Compound & Symmetry & Case & Theory & Remark & Result & lab value \\
\hline
NbMo6 & R-3 & neutral Mo-on-Nb antisite, 35-atom cell & r2SCAN+D3(BJ)-ATM & - & electronic density of states near the Fermi level (within about 0.4 eV) 0.535 states/eV per atom & - \\
Al2Ta3(100) & No. 127 & 10.4 Å film & MGGAC & - & calculated E_g 0.00 eV & - \\
VCl2I & Cmcm & - & r2SCAN & doubtful: it includes the strain energy of another functional's geometry & enthalpy of formation -1.35 eV/atom & - \\
AlCoCl6 & - & neutral vacancy on the Al sublattice in a sheet, 32-atom cell & PBEsol & - & net spin magnetic moment per cell 3 μB; largest local spin magnetic moment μ_spin 0.516 μB & - \\
Ba4Sn2Bi5 & P2/m & - & r2SCAN & - & bulk modulus B 34 GPa & - \\
PdPbF4 & No. 140 & Cu substituting for Pd, 1 in 4 & MS2 & - & calculated largest energy gap near the Fermi level 1.322 eV; calculated energy gap between occupied and unoccupied states 1.322 eV & - \\
AuCsI4O12 & No. 5 & neutral vacancy on the O sublattice (site 4 of 6), 36-atom cell & LDA & doubtful & calculated largest energy gap near the Fermi level 1.001 eV & undoped AuCsI4O12 (C2): band gap 2.6 eV \\
CaRhCu4 & F-43m & Ag substituting for Cu, 1 in 16 & r2SCAN & - & lattice constant a 7.015 angstrom; doped-site bond distance d_avg, averaged over the 6 nearest neighbours 2.568 angstrom; ΔV_atom/V_atom 2.192 % & - \\
Bi2MgO4 & No. 12 & - & PBEsol & - & enthalpy of formation -1.64 eV/atom & - \\
ordered Hf0.5Ti0.5Si2(110) & No. 51 & 7.6 Å film & LDA & - & electron work function 4.25 eV & - \\
Bi2Mg2Ba(101) & No. 139 & 4.4 Å film & AM05 & - & ionization energy 3.52 eV & - \\
AuCo2Zr2 & No. 127 & - & PBEsol+DMFT & - & maximum long-time d-shell magnetic moment in the paramagnetic phase 0.205 μB; maximum equal-time d-shell moment 1.419 μB & - \\
GaIn8Pt3 & No. 221 & neutral In antisite on the Pt site, 24-atom cell & optB88-vdW & - & electronic density of states near the Fermi level (within about 0.4 eV) 0.320 states/eV per atom & - \\
CuGa2Te4 & I-42m & neutral H interstitial, 35-atom cell, from the pure elements & vdW-DF-C09 & doubtful: it includes the strain energy of another functional's geometry & E_form 0.19 eV & - \\
Ni4PdLa2Sb3 & No. 115 & neutral Ni antisite on the Sb site (4-fold site), 30-atom cell & r2SCAN & - & avg. 1NN radial relaxation around the defect (+ outward, − inward) -0.026 angstrom; max. displacement of host atoms 0.259 angstrom & - \\
TiLi2TeO6 & No. 146 & Ta substituting for Ti, 1 in 4 & r2SCAN & - & substitution energy E_sub 0.79 eV & - \\
ordered SrMg0.5Zn0.5(11-20) & No. 160 & 9.5 Å film & HSE06 & - & calculated E_g 0.00 eV & - \\
NiZn13 & C2/m & (100) surface, 10.4 Å film & BEEF-vdW & - & electron work function 4.62 eV & - \\
AgNa2Cl3(010) & No. 71 & 11.1 Å film & HSEsol & - & E_vac − E_CBM 2.46 eV & - \\
Ti2V2O7(010) & No. 2 & 5.0 Å film & r2SCAN+rVV10 & - & magnetic moment per atom 0.36 μB per atom & - \\
Cr3Mn5W4Ge2Si2 & No. 42 & - & r2SCAN & - & volumetric mass density 11.35 g cm⁻³; mean distance to the closest neighbouring atom 2.516 angstrom; lattice constant a 8.440 angstrom; b lattice parameter 8.442 angstrom; c-axis lattice parameter 11.23 angstrom; mean Mn–neighbor distance (14 nearest neighbors) 2.702 angstrom & - \\
PdRhBaSb2 & - & (100)-oriented film, about 9 Å thick (on the ordered crystal's own axes), with Ni for the outermost Rh & PBEsol & - & calculated E_g 0.00 eV & - \\
Mg5P8 & No. 12 & Na substituting for Mg (site 3 of 3), 1 in 20 & LAK & doubtful: it includes the strain energy of another functional's geometry & substitution energy E_sub 1.12 eV & - \\
Hf2PbBaO6 & No. 38 & neutral vacancy on the O sublattice (2-fold site), 30-atom cell, from the pure elements & LDA & doubtful: it includes the strain energy of another functional's geometry & E_form 5.91 eV & - \\
delafossite InAgO2 & No. 166 & Rh substituting for In, 1 in 7 & r2SCAN & - & calculated largest energy gap near the Fermi level 0.559 eV; calculated energy gap between occupied and unoccupied states 0.559 eV & undoped InAgO2 (R-3m): optical gap 1.9 eV (optical onset) \\
Ga2PdMn(110) & No. 123 & 3.9 Å film & PBEsol & - & electron work function 4.62 eV & - \\
Ir6FeRu & No. 123 & - & r2SCAN & - & lattice constant a 3.820 angstrom; c-axis lattice parameter 7.640 angstrom & - \\
Zn5MgSe2Te4 & No. 156 & - & LDA & - & calculated largest energy gap near the Fermi level 0.733 eV; calculated energy gap between occupied and unoccupied states 0.733 eV & - \\
InPd2Hf(110) & No. 123 & 4.7 Å film & r2SCAN+SOC & doubtful & electronic density of states near the Fermi level (within about 0.2 eV) 0.762 states/eV per atom & - \\
BaCaLa2Rh & P4/mmm & neutral Ba vacancy, 30-atom cell, from the pure elements & HSE06 & doubtful: it includes the strain energy of another functional's geometry & E_form 1.05 eV & - \\
SrNbIr2Al & I-4m2 & - & BLYP & - & electronic density of states near the Fermi level (within about 0.4 eV) 0.811 states/eV per atom & - \\
NiIrBaSi2 & No. 119 & Co substituting for Ni, 1 in 5 & PET-OMat-S (machine-learned potential) & - & substitution energy E_sub -0.10 eV & - \\